Simulation summary

crystal	symmetry	system	lab value	method	remark	result
Cs2 F6 Hg1 Na1	Fm3̄m	at 4 GPa	-	MS2	-	volume 17 Å³/atom
Al6 O12 Sr4 Te1	I4̄3m	-	-	MACE-MPA-0 (machine-learned potential)	-	lowest optical phonon at the zone centre (negative if imaginary) 53.74 cm⁻¹
Pb2GeSn	R-3m	-	-	BEEF-vdW	-	computed band gap 0.0 eV
Ag1 Cu1 In1 Sc1	F4̄3m	-	-	PET-OMat-S (machine-learned potential)	without LO-TO splitting	highest zone-center phonon frequency 200 cm-1
rock-salt zinc oxide	-	+0.5% uniaxial strain along [001]	-	DFT-PBEsol	-	energy relative to the unstrained cell 0.087 meV/atom; uniaxial stress, positive in tension 0.707 GPa
B6 Ga1 Hf2	P6/mmm	-	-	TM	-	density of states within about 0.2 eV of the Fermi level 0.184 states/eV per atom
HHgCl3	P-1	-	-	DFT (LDA)	-	computed band gap 2.5 eV
NiAu2F8	C2/m	-	-	hybrid DFT (HSE06)	-	net magnetic moment 0.2 μB/atom
Ag1 Pd2 Sn1	P4/mmm	-	-	WC	doubtful: it includes the strain energy of another functional's geometry	formation energy -0.3 eV/atom
Ag1 O4 Sb1 Zn1	I4̄	-	-	DFT-PBEsol	-	elastic constant C33 54.99 GPa; elastic constant C44 14.47 GPa; Poisson's ratio (Hill average) 0.419; longitudinal speed of sound in a polycrystal 3.611 km/s; transverse speed of sound in a polycrystal 1.345 km/s; elastic Debye temperature 178.7 K
Ta5MoSi2	P-4m2	-	-	r²SCAN+SOC	-	density of states within about 0.2 eV of the Fermi level 0.830 states/eV per atom
K1 O2 Rb1 Zn1	I4mm	-	-	evGW0@r²SCAN	-	computed smallest direct gap 4.509 eV
α-magnesium hydride	-	-	refractive index = 1.95 (alpha, rutile type, at 589.3 nm, in the basal plane, optical measurement)	HSE06+BSE	-	binding energy of the lowest direct exciton 0.635 eV; energy of the lowest bright exciton 5.169 eV; refractive index at 589 nm with excitons 2.161
Ba1 Pd2 Zn1	R3̄m	-	-	SevenNet-l3i5 (machine-learned potential)	-	bulk modulus 46 GPa
Co2 In3	P3̄m1	-	-	hybrid DFT (HSE06)	doubtful	volume 20 Å³/atom
ZrTi4MoN6	P3m1	-	-	PET-OMAD-S (machine-learned potential)	-	lowest optical phonon at the zone centre (negative if imaginary) 100.2 cm⁻¹